Simulation summary

With PBE, we obtain for TlGaSeTe (Amm2) a mh* (harmonic average over directions) of 0.611 m0 and an energy difference ΔE with respect to the Fmmm ordered configuration of 1.407 meV per atom.
With r2SCAN+rVV10, we obtain for Sn2S3Se (P3m1) a calculated E_gap of 0.80 eV.
Calculations on Ru3Co2Al5 (P2/m) (uniaxially strained by +1.5% along [100]) with PBE yield an average volume per atom of 12.9 A^3/atom.
With PBEsol, we obtain for rutile VO2 (P42/mnm) (+2.4% uniaxial strain along [001]) an average lateral strain of -0.696 %.
Calculations on rocksalt GeSe with PBEsol yield a Hill shear modulus of 49.45 GPa, an E_VRH of 119.0 GPa, an elastic stiffness constant C11 of 187.5 GPa, an elastic stiffness constant C12 of 6.24 GPa, an elastic stiffness constant C44 of 32.16 GPa and a Poisson's ratio νH in the Hill approximation of 0.203.
Calculations on CdZnSeTe (Pmm2) (-1.6% biaxial strain in the (100) plane) with B3LYP yield a calculated minimum direct band gap of 1.794 eV.
In experiments on Si (Fd-3m), the volume is 20.02 Å³/atom (298 K, diffraction). With PET-OMat-S (machine-learned potential), we obtain for 4H-Si an average volume per atom of 20.4 A^3/atom.
With PBE, we obtain for In2GaAlO6 (P-6m2) (+1.6% [0001] uniaxial strain, lateral dimensions fixed) an electron band mass of 0.21 m0.